{"compound": "Bi3SbSe6", "system": "Bi(Se) (q = 0) (site 6 of 6) in a sheet, 20-atom supercell", "method": "TPSS", "remark": "doubtful", "work function φ [eV]": 5.13}
{"compound": "anatase TiO2", "method": "HSEsol", "computed direct gap Eg,dir [eV]": 3.860, "observed": "smallest direct gap 3.5 eV (anatase)"}
{"compound": "CdZnSSe", "space_group": "P3m1", "system": "(11-20) surface, 6.1 Å film", "method": "DFT (PBE)", "mean nearest-neighbour distance [Å]": 2.406, "film thickness measured between the outermost atomic centers [Å]": 4.691, "closest atom–atom distance [Å]": 2.292}
{"compound": "ordered Sn0.25Ge0.625Si0.125", "space_group": "P3m1", "system": "Sb(Sn) (next to 3 Ge and 1 Si), substituted fraction x = 1/8", "method": "DFT (PBE)", "remark": "doubtful: it includes the strain energy of another functional's geometry", "substitutional energy [eV]": 0.36}
{"compound": "ordered Al1.5Ga0.5O3", "space_group": "Cm", "method": "PET-OMAD-S (machine-learned potential)", "Voigt–Reuss–Hill shear modulus [GPa]": 94.42, "Hill Young's modulus EH [GPa]": 240.9, "mixing energy relative to Ga2O3 and Al2O3 in the C2/m structure [meV/atom]": 15.64}
{"compound": "GaAlPN", "space_group": "Pmm2", "system": "neutral Ga-on-Al antisite, 32-atom cell, from the pure elements", "method": "RPBE", "remark": "doubtful: it includes the strain energy of another functional's geometry", "E_f [eV]": 1.12}
{"compound": "tetragonal scheelite BiVO4", "space_group": "I41/a", "method": "DFT (PBE)", "average volume per atom [Å^3/atom]": 13.1, "observed": "BiVO4 (Pbcn): volume 13.51 Å³/atom (diffraction)"}
{"compound": "Co2NiSi6", "space_group": "C2/m", "system": "V(Co) (q = 0), 36-atom supercell", "method": "DFT (PBEsol)", "density of states N(E) averaged over approximately EF ± 0.4 eV [states/eV per atom]": 0.222}
{"compound": "MnP-type NiGe", "system": "(100) slab, 10.5 Å thick film", "method": "DFT (PBEsol)", "density of states N(E) averaged over approximately EF ± 0.2 eV [states/eV per atom]": 0.428}
{"compound": "As2S2Se", "space_group": "I41md", "method": "r²SCAN+D3(BJ)", "remark": "doubtful", "hole eff. mass (directional harmonic avg.) [mₑ]": 0.812}
{"compound": "Ga5AlP3Sb3", "space_group": "P3m1", "method": "DFT (PBEsol)", "remark": "doubtful: it includes the strain energy of another functional's geometry", "formation energy per atom [eV per atom]": -0.19}
{"compound": "HfGeO4", "space_group": "Cmmm", "method": "HSEsol", "computed Eg [eV]": 3.10}